First-principles data

Zn$_{3}$BeSi$_{2}$O$_{8}$ in C2, monoclinic by fully quasi-harmonic phonons in HSE06 (with r2SCAN's k-mesh correction) → mean linear thermal expansion at 300 K in the full quasi-harmonic approximation by HSE06 3.7 10⁻⁶/K
ZnP$_{2}$N$_{4}$ in R$\bar{3}$, rhombohedral by fully quasi-harmonic phonons in HSE06 (with r2SCAN's k-mesh correction) → mean linear thermal expansion at 300 K in the full quasi-harmonic approximation by HSE06 2.3 10⁻⁶/K
PrBO$_{3}$ in P$\bar{1}$, triclinic by fully quasi-harmonic phonons in HSE06 (with r2SCAN's k-mesh correction) → mean linear thermal expansion at 300 K in the full quasi-harmonic approximation by HSE06 8.9 10⁻⁶/K
In2Ga3O6N in R3m by fully quasi-harmonic phonons in HSE06 (with r2SCAN's k-mesh correction) → mean linear thermal expansion at 300 K in the full quasi-harmonic approximation by HSE06 5.5 10⁻⁶/K
HfSiO4 in I41/amd by fully quasi-harmonic phonons in HSE06 (with r2SCAN's k-mesh correction) → mean linear thermal expansion at 300 K in the full quasi-harmonic approximation by HSE06 2.9 10⁻⁶/K [experiment: linear thermal expansion coefficient = 3.6 10⁻⁶/K (298 to 1573 K, XRD)]
quaternary Heusler TiVCrAl by HSE06 hybrid DFT → mean linear thermal expansion at 300 K in the full quasi-harmonic approximation by HSE06 9.8 10⁻⁶/K, share of the positive part of the expansion at 300 K that modes with a negative Grüneisen parameter cancel, by HSE06 0.00 %
AlSbO4 in Cmmm by fully quasi-harmonic phonons in HSE06 (with r2SCAN's k-mesh correction) → mean linear thermal expansion at 300 K in the full quasi-harmonic approximation by HSE06 4.6 10⁻⁶/K
InAl$_{4}$N$_{5}$ in Cmc2$_{1}$, orthorhombic by fully quasi-harmonic phonons in HSE06 (with r2SCAN's k-mesh correction) → mean linear thermal expansion at 300 K in the full quasi-harmonic approximation by HSE06 3.1 10⁻⁶/K